zinc-blende ZnSe (F4̄3m), Te_{Se}, 1 in 16; r2SCAN; a-axis length 5.694 Å; mean dopant–neighbour distance over the 4 closest atoms 2.597 Å; change in cell volume per atom 1.505 %
Ti₆IrPd (Pm3̄); r2SCAN; a-axis length 5.017 Å
Sc2GaAlN4 (Pm); r2SCAN; a-axis length 4.569 Å; lattice parameter b 3.281 Å; c-axis length 6.707 Å
chalcopyrite-type CuPN₂, In_{Cu}, 12.5% In; HSE06; a-axis length 4.615 Å; c-axis length 7.562 Å; mean dopant–neighbour distance over the 4 closest atoms 2.372 Å; change in cell volume per atom 5.188 %
Hf₃PtAl₃Ge₂ (P31m); r2SCAN; a-axis length 6.795 Å; c-axis length 3.867 Å
ordered In₀.₅Ga₀.₂₅Al₀.₂₅Sb (Pm); r2SCAN; a-axis length 7.782 Å; lattice parameter b 4.493 Å; c-axis length 14.92 Å
TiPdTe4 (P-3m1), Pb substituting for Ti, 1 in 4; r2SCAN+rVV10; a-axis length 4.053 Å; c-axis length 11.41 Å; mean dopant–neighbour distance over the 6 closest atoms 3.037 Å; change in cell volume per atom 2.091 %
BaZrAs₂O₈ (P3̄), Si_{As}, 1 in 6; r2SCAN; a-axis length 5.358 Å; c-axis length 7.578 Å; mean dopant–neighbour distance over the 4 closest atoms 1.622 Å; change in cell volume per atom 0.139 %
Mo₃ReS₆Te₂ (Pmm2), Cl_{S} (site 2 of 3), 16.7% Cl; r2SCAN+D3(BJ); a-axis length 3.217 Å; lattice parameter b 12.93 Å; c-axis length 5.735 Å; mean dopant–neighbour distance over the 3 closest atoms 2.549 Å; change in cell volume per atom 1.138 %
Pd₇In (Fm3̄m), Ga_{In}, 1 in 4; r2SCAN; a-axis length 7.873 Å; mean dopant–neighbour distance over the 12 closest atoms 2.741 Å; change in cell volume per atom -1.073 %
ordered NbW₀.₅Mo₀.₅ (Fm3̄m); r2SCAN; a-axis length 6.449 Å; theoretical density 11.53 g cm⁻³; average distance from each atom to its closest neighbor 2.792 Å; closest atom–atom distance 2.792 Å
CsCNSe (Pnma); r2SCAN; a-axis length 8.229 Å; lattice parameter b 6.425 Å; c-axis length 8.571 Å; theoretical density 3.487 g cm⁻³; average distance from each atom to its closest neighbor 1.841 Å; closest atom–atom distance 1.181 Å [experiment: a = 8.119, b = 6.339, c = 8.481 Å (single crystal, single-crystal X-ray diffraction, on the paper's own axes)]
Ni₁₀Sn₃ (P6₃/m); r2SCAN; a-axis length 6.999 Å; c-axis length 7.674 Å
K₄Na₂AsBi (P6̄m2), Se_{Bi}, 1 in 4; r2SCAN; a-axis length 5.479 Å; c-axis length 10.87 Å; mean dopant–neighbour distance over the 3 closest atoms 3.076 Å; change in cell volume per atom -1.505 %
GeAs₂Te₄ (R3̄m); r2SCAN+rVV10; a-axis length 4.086 Å; c-axis length 40.27 Å [experiment: a = 4.083, c = 40.38 Å (trigonal)]
Mg₃TiCo₄ (P4/mmm); r2SCAN; a-axis length 4.175 Å; c-axis length 5.973 Å; theoretical density 5.686 g cm⁻³; average distance from each atom to its closest neighbor 2.548 Å; average distance between Co and its 14 nearest neighbours 2.737 Å
Ti₂TaPt₃ (Imma), Nb_{Ti} (next to 8 Pt, 2 Ta and 2 Ti), 1 in 12; r2SCAN; a-axis length 3.963 Å; lattice parameter b 7.953 Å; c-axis length 11.89 Å; mean dopant–neighbour distance over the 12 closest atoms 2.813 Å; change in cell volume per atom 0.335 %
URuSi (Pnma), La substituting for U, 1 in 8; PBEsol (remark: doubtful: the cells may be in different spin or electronic states, so their differences needn't come from the stated change); a-axis length 7.408 Å; lattice parameter b 4.100 Å; c-axis length 6.600 Å; mean dopant–neighbour distance over the 13 closest atoms 3.090 Å; change in cell volume per atom 3.096 %
Ni3N (P6322), Sn substituting for Ni, 1 in 18; r2SCAN; a-axis length 4.672 Å; c-axis length 4.255 Å; mean dopant–neighbour distance over the 2 closest atoms 2.414 Å; change in cell volume per atom 5.488 %
chalcopyrite CdSiAs₂ (I4̄2d), Sc_{Cd}, 1 in 8; r2SCAN; a-axis length 5.951 Å; c-axis length 10.87 Å; mean dopant–neighbour distance over the 4 closest atoms 2.646 Å; change in cell volume per atom 0.442 %
Co₃Pd₂ (P3m1), Fe_{Co} (site 6 of 6), 5.56% Fe; PBEsol; a-axis length 2.617 Å; c-axis length 20.80 Å; mean dopant–neighbour distance over the 12 closest atoms 2.617 Å; change in cell volume per atom 0.271 %
Au₄AgIn₃Bi₂ (P3m1), Mg_{Bi} (11-fold site), 1 in 6; PBEsol; a-axis length 4.582 Å; c-axis length 12.66 Å; mean dopant–neighbour distance over the 11 closest atoms 2.834 Å; change in cell volume per atom -2.703 %
In3ScO6 (R-3); HSE06; a-axis length 9.097 Å; c-axis length 10.74 Å; theoretical density 6.280 g cm⁻³; average distance from each atom to its closest neighbor 2.107 Å; average distance between In and its 6 nearest neighbours 2.200 Å
Rb₂LaOsO₆ (Fm3̄m), Ba_{La}, 1 in 4; r2SCAN; a-axis length 8.642 Å; mean dopant–neighbour distance over the 6 closest atoms 2.512 Å; change in cell volume per atom 2.634 %
chalcopyrite CuGaSe₂ (I4̄2d), Ni_{Ga}, 1 in 10; r2SCAN; a-axis length 5.589 Å; c-axis length 11.09 Å; mean dopant–neighbour distance over the 4 closest atoms 2.358 Å; change in cell volume per atom -0.758 %
TaFeRhZn (F4̄3m); r2SCAN; a-axis length 6.020 Å
SrSnS₂ (Pmc2₁), P_{S} (next to 4 Sn and 2 Sr), 1 in 16; PBEsol; a-axis length 4.119 Å; lattice parameter b 4.187 Å; c-axis length 11.85 Å; mean dopant–neighbour distance over the 6 closest atoms 2.870 Å; change in cell volume per atom -0.306 %
Sc₅CNCl₇ (P1), close pair; r2SCAN; a-axis length 7.087 Å; lattice parameter b 9.121 Å; c-axis length 9.512 Å; minimum distance between the two nitrogen atoms 2.716 Å
cinnabar-type CdTe (P3121); r2SCAN; a-axis length 4.559 Å; c-axis length 10.48 Å
AgBiSnS₄ (Imma), Sb_{Sn}, 1 in 4; r2SCAN; a-axis length 7.779 Å; lattice parameter b 7.957 Å; c-axis length 11.19 Å; mean dopant–neighbour distance over the 6 closest atoms 2.672 Å; change in cell volume per atom 0.450 %
NbVSb₄ (Cm), W_{Nb}, 1 in 6; r2SCAN; a-axis length 10.14 Å; lattice parameter b 3.647 Å; c-axis length 8.207 Å; mean dopant–neighbour distance over the 9 closest atoms 2.889 Å; change in cell volume per atom -0.568 %
SrSnO₃ (Imma), Re_{Sr}, 1 in 8; r2SCAN; a-axis length 5.745 Å; lattice parameter b 8.065 Å; c-axis length 5.849 Å; mean dopant–neighbour distance over the 5 closest atoms 2.137 Å; change in cell volume per atom 2.171 %